1. Cd2MgS2Te(11-20) surface [No. 156], d_slab = 6.4 Å: HSE06 surface energy 0.34 J m⁻²
2. marcasite-type OsTe2(010) surface, d_slab = 12.8 Å: r2SCAN (remark: doubtful: the gap is so narrow that the bands may be crossed or inverted) calculated lowest direct bandgap 0.304 eV
3. Zr3Au3Cu2 [P-62m], Hf substituting for Zr, 1 in 9: HSE06 energy of substitution 0.08 eV
4. Rh6BaGe4 [No. 187], neutral Rh vacancy (VRh) (5-fold site), 33-atom host supercell, chemical potentials taken from the elemental phases: MACE-MPA-0 (machine-learned potential) formation energy E_f 1.72 eV
5. Ni3Nb(0001) surface [No. 194], d_slab = 8.5 Å: LDA density of states within about 0.2 eV of the Fermi energy 0.702 states/eV per atom
6. NbZr3HfN5 [No. 107], neutral Hf antisite on the Zr site (HfZr) (site 2 of 3), 50-site supercell: HSE06 (remark: doubtful) density of states within about 0.4 eV of the Fermi energy 0.294 states/eV per atom
7. Ag6Cu3Al5Sn [Fmm2]: r2SCAN+D3(BJ) cell volume per atom 15.9 Å³/atom
8. PbCa10Sb5 [No. 12], two dopants in close proximity: PBEsol pair association energy (negative favors association) -0.064 eV
9. InPdPtLa, film with its surfaces parallel to the (10-10) planes, thickness t ≈ 8 Å: r2SCAN workfunction 3.41 eV
10. AlNiCoTi [No. 216], Au atom occupying a Co lattice site (AuCo), 1 out of 8: MS-B86bl (remark: doubtful: it includes the strain energy of another functional's geometry) energy of substitution 0.31 eV
11. InRbCs2I4 [No. 10], Te atom occupying an I lattice site (TeI) (next to 3 Cs, 1 In and 2 Rb), 1 out of 16: HSE06 calculated maximum gap around the Fermi energy 1.807 eV, calculated highest occupied to lowest unoccupied eigenvalue gap 1.225 eV, net μ_spin per cell 1 μB, largest local magnetic moment (spin contribution) 0.253 μB
12. SnSr2O4 [No. 138], Bi atom occupying a Sr lattice site (BiSr), 1 out of 8: r2SCAN calculated maximum gap around the Fermi energy 3.017 eV, calculated highest occupied to lowest unoccupied eigenvalue gap 0.000 eV [experimental value: undoped SnSr2O4 (Cmce): optical gap = 4.6 eV (roughly, at an unstated temperature, by optical absorption)]
13. Zn3CdMgTe5(010) surface [No. 8], d_slab = 6.6 Å: r2SCAN CBM depth below vacuum 3.47 eV
14. PdSmKO3(100) surface [No. 12], d_slab = 6.3 Å: PBEsol+U+D3(BJ)-ATM largest local magnetic moment (spin contribution) 4.925 μB
15. GaFe2Ti3(110) surface [No. 123], d_slab = 8.2 Å: rMS-RPBEl workfunction 4.22 eV
16. Rb5AgO2Te [P4/mmm], neutral Ag vacancy, 36-atom cell: PBEsol calculated maximum gap around the Fermi energy 1.232 eV, calculated highest occupied to lowest unoccupied eigenvalue gap 0.000 eV
17. Ga8Mg3Sr3 [No. 12]: HSE06 density of states within about 0.4 eV of the Fermi energy 0.248 states/eV per atom
18. defect chalcopyrite Al2ZnTe4, Hg atom occupying a Zn lattice site (HgZn), 1 out of 5: DD-PBE0 calculated maximum gap around the Fermi energy 2.241 eV, calculated highest occupied to lowest unoccupied eigenvalue gap 2.241 eV
19. Pd8Mn [No. 139], neutral Pd vacancy (VPd) (next to 2 Mn and 10 Pd), 27-atom host supercell, Mn-rich regime: MACE-MPA-0 (machine-learned potential) formation energy E_f 1.16 eV
20. Sn4Pb2Se5Te [No. 156]: AM05 calculated maximum gap around the Fermi energy 0.344 eV, calculated highest occupied to lowest unoccupied eigenvalue gap 0.344 eV
21. AlCoMn2 [No. 216]: LDA (remark: doubtful) calculated highest occupied to lowest unoccupied eigenvalue gap 0.000 eV
22. Ti2HfSe6 [No. 162], atomically thin sheet, 2 layers thick: HSE06+D3(BJ) CBM depth below vacuum 5.18 eV
23. Mo3Cr3Ge2 [No. 155]: r2SCAN cell volume per atom 13.5 Å³/atom
24. AgAlTe2 [I-42d], Hg substituting for Ag, 1 in 8: rMS-RPBEl (remark: doubtful) net μ_spin per cell 0.500 μB, largest local magnetic moment (spin contribution) 0.119 μB